Simulation summary

r2SCAN predicts that AlB3N2As2 [Cm] has a ρ of 4.487 g cm⁻³, a mean nearest-neighbour distance of 1.776 Å, a lattice constant a of 11.56 Å, a b-axis length of 3.141 Å, a c-axis length of 5.445 Å and a cell angle beta (conventional cell) of 117.3 °. r2SCAN predicts that TlGaTe2 [I4/mcm] has a ρ of 6.922 g cm⁻³, a mean nearest-neighbour distance of 2.853 Å, a lattice constant a of 8.589 Å, a c-axis length of 6.885 Å and an average distance from the Te site to its 2 nearest neighbors of 2.656 Å. When TlGaTe2 (I4/mcm) is measured, a = 8.429, c = 6.865 Å (diffraction). PBEsol gives Si8Ge7C [F-43m] (+1% isotropic strain within the (001) plane) a ρ of 3.862 g cm⁻³, a mean nearest-neighbour distance of 2.270 Å, a shortest bond length from Ge to its first coordination sphere of 2.355 Å, a d_max from Ge to its first coordination shell of 2.453 Å and a strain perpendicular to the (001) plane of -0.855 %. PBEsol predicts that Ca3MnReSe7 [I4mm] has a ρ of 5.287 g cm⁻³, a mean nearest-neighbour distance of 2.588 Å, a lattice constant a of 4.260 Å, a c-axis length of 31.64 Å and an average first-shell bond length around the Se site of 2.548 Å.